First-principles data

compound & symmetry & case & measured & functional & result \\
\hline
Cu2O & Pn-3m & - & band gap 2.1 eV (direct) & HSE06 & calculated E$_g$ 2.03 eV \\
Hf13N12Te12 & P2/m & - & - & r²SCAN & crystallographic density D$_x$ 9.07 g/cc; energy above the convex hull of competing phases 44 meV atom⁻¹; cohesive energy per atom 5.90 eV/atom; electronic density of states at the Fermi level N(E$_F$) 0.22 per eV per atom \\
cubic perovskite lithium barium fluoride & - & - & bulk modulus 75.9 GPa (powder, equation of state from high-pressure diffraction) & r²SCAN & bulk modulus B 80 GPa \\
Rb11La8Ta12O47(OH) & P1 & - & - & HSE06 & magnetic moment per atom 0.00 μ_B/atom \\
Zr$_2$AlSi & Amm2 & - & - & RPA on RPBE's orbitals, for r2SCAN's lowest face & surface energy in the random phase approximation 1.97 J/m^2 \\
CsY$_2$AgSe$_4$ & Cmcm & - & - & r2SCAN+rVV10 & bulk modulus B 48 GPa \\
NdPtSb & F$\bar{4}$3m & (310) surface & - & r²SCAN & surface energy σ 1.16 J/m^2 \\
Zr$_4$InC$_3$ & P6$_3$/mmc & - & - & r²SCAN & formation energy per atom -0.94 eV/atom \\